Simulation summary

When InGaAs2 (P-4m2) (on the lattice of InGaP2) is calculated with GGA-PBE, the lowest optical phonon at the zone centre (negative if imaginary) is 43.83 cm⁻¹. When alpha-calcium fluoride is calculated with GGA-PBEsol, the computed band gap is 7.30 eV. Measurements on CaF2 (Fm-3m) find a band gap of 12.0 eV (approximate value). We ran MACE-MPA-0 (machine-learned potential) on cubic Laves phase NaAu2 and found that its volume is 21.1 Å³/atom. Experiment gives it a volume of 20.16 Å³/atom (diffraction). We ran GGA-PBEsol on MgZnSe2 (R-3m) (+2% uniaxial strain along [0001], other dimensions held) (remark: without LO-TO splitting) and found that its top optical phonon is 262 cm-1. When Ca2HfZrO6 (Fm-3m) (at 3 GPa) is calculated with r²SCAN, the lattice constant a is 8.139 Å, the density is 5.494 g/cm³, the mean distance to the nearest neighbour is 2.197 Å and the mean distance from the Ca site to its 12 nearest neighbours is 2.877 Å. When B20 cobalt monosilicide (P2_13) (+1.6% biaxial strain in the (111) plane) is calculated with GGA-PBEsol, the lattice constant a is 4.417 Å, the density is 6.710 g/cm³, the mean distance to the nearest neighbour is 2.307 Å, the shortest distance from Si to its first shell of neighbours is 2.277 Å, the longest distance from Si to its first shell of neighbours is 2.765 Å and the strain normal to the (111) plane is -1.121 %. In the lab, unstrained CoSi (FeSi type (B20), P213) shows a = 4.443 Å. In the lab, unstrained CoSi (P213) shows a density of 6.57 g/cm³. When Li2GaAlO4 (C222_1) (+1% biaxial strain in the (001) plane) is calculated with GGA-PBE, the mean electron mass is 0.45 m_e. We ran CHGNet 0.3.0 (machine-learned potential) on bcc Fe (Im-3m) (-1.2% uniaxial strain along [001]) and found that its energy relative to the unstrained cell is -0.020 meV/atom and its uniaxial stress, positive in tension is -0.043 GPa.